Ti$_3$GaH (Pm$\bar{3}$m)
functional: DFT (r2SCAN)
energy of formation: -0.45 eV/atom

Sc2MgHfAs4 (P2/m)
functional: DFT (r2SCAN)
energy of formation: -1.25 eV/atom

CaPtSb (P$\bar{6}$m2)
functional: DFT (r2SCAN)
energy of formation: -1.03 eV/atom

C$_{12}$H$_{10}$CuN$_2$O$_6$ (Cc)
functional: r2SCAN+rVV10
energy of formation: -0.41 eV/atom

Tl$_6$VBr$_8$ (Fm$\bar{3}$m)
functional: r2SCAN+U+rVV10
energy of formation: -0.95 eV/atom

SmMoO$_4$Br (P$\bar{1}$)
functional: DFT (r2SCAN)
energy of formation: -2.64 eV/atom

Cs2KVI6 (C2/m)
functional: r2SCAN+U+rVV10
energy of formation: -1.27 eV/atom

Rb6O2BrCl (Cmmm)
functional: r2SCAN+rVV10
energy of formation: -1.51 eV/atom

Y$_2$TaIr$_4$Ge$_3$ (P$\bar{4}$m2)
functional: DFT (r2SCAN)
energy of formation: -0.84 eV/atom

Ba$_5$In$_2$Sn$_5$ (C2/m)
functional: DFT (r2SCAN)
energy of formation: -0.66 eV/atom

Ta$_5$Cr$_4$Mn (P4/mmm)
functional: DFT (r2SCAN)
energy of formation: 0.04 eV/atom

Sr$_3$In$_4$Al$_2$ (Cm)
functional: DFT (r2SCAN)
energy of formation: -0.49 eV/atom

SrInSnH (P3m1)
functional: r2SCAN+rVV10
energy of formation: -0.51 eV/atom

Er2Au2In (P4/mbm)
functional: DFT (r2SCAN)
energy of formation: -0.94 eV/atom

NASICON-type RbZr$_2$(AsO$_4$)$_3$
functional: DFT (r2SCAN)
energy of formation: -2.29 eV/atom

La$_3$Ir$_2$PtZn$_3$ (P$\bar{6}$2m)
functional: DFT (r2SCAN)
energy of formation: -0.77 eV/atom

Mg2RhIr (Fm-3m)
functional: DFT (r2SCAN)
energy of formation: -0.38 eV/atom

CaTiPd$_2$ (P4/mmm)
functional: DFT (r2SCAN)
energy of formation: -0.59 eV/atom

Ba$_4$AgSb$_3$O$_{12}$ (Im$\bar{3}$m)
functional: DFT (r2SCAN)
energy of formation: -2.19 eV/atom

C$_{20}$H$_{40}$Cl$_2$CoN$_8$O$_6$ (P$\bar{1}$)
functional: r2SCAN+rVV10
energy of formation: -0.35 eV/atom

CuAu (I4$_1$/amd)
functional: DFT (r2SCAN)
energy of formation: -0.03 eV/atom
experiment: CuAu (P4/mmm): formation enthalpy = -18 kJ/mol (at 320 K, by liquid tin solution calorimetry)

LaMn6Ga2Sn4 (P6/mmm)
functional: DFT (r2SCAN)
energy of formation: -0.22 eV/atom

La3Mg3Ga8 (Immm)
functional: DFT (r2SCAN)
energy of formation: -0.56 eV/atom

LuCuAl (P-62m)
functional: DFT (r2SCAN)
energy of formation: -0.50 eV/atom

BaPtAl9 (P63/mmc)
functional: DFT (r2SCAN)
energy of formation: -0.39 eV/atom

V5Mn4Ga (P4/mmm)
functional: DFT (r2SCAN)
energy of formation: -0.21 eV/atom

Tl$_2$SnCl$_5$F (I4mm)
functional: r2SCAN+rVV10
energy of formation: -1.49 eV/atom

BiCrS$_2$ (R$\bar{3}$m)
functional: DFT (r2SCAN)
energy of formation: -0.76 eV/atom

BeIn$_2$Br$_4$ (P2$_1$/m)
functional: r2SCAN+rVV10
energy of formation: -0.92 eV/atom

KLiIBr (P3m1)
functional: r2SCAN+rVV10
energy of formation: -1.64 eV/atom

Cm4Zr3TiO14 (R-3m)
functional: DFT (r2SCAN)
energy of formation: -3.61 eV/atom

Sr$_2$LaPt$_4$Sn$_3$ (P$\bar{4}$m2)
functional: DFT (r2SCAN)
energy of formation: -0.91 eV/atom